| formula | symmetry | system | functional | V/N [Å³ per atom] | expt. |
|---|---|---|---|---|---|
| Ti2TaVN2 | P4mm | -0.5% biaxial strain in the (100) plane | PET-OMat-S (machine-learned potential) | 12.0 | - |
| Cd₂Be₃Se₅ | No. 119 | - | MACE-MPA-0 (machine-learned potential) | 21.9 | - |
| C₆H₁₆ClIN₂Zn | No. 15 | - | r2SCAN+D4 | 10.7 | volume = 10.90 Å³/atom (100 K, diffraction) |
| Mn₃Co₄ | No. 107 | - | PET-OMat-S (machine-learned potential) | 11.4 | - |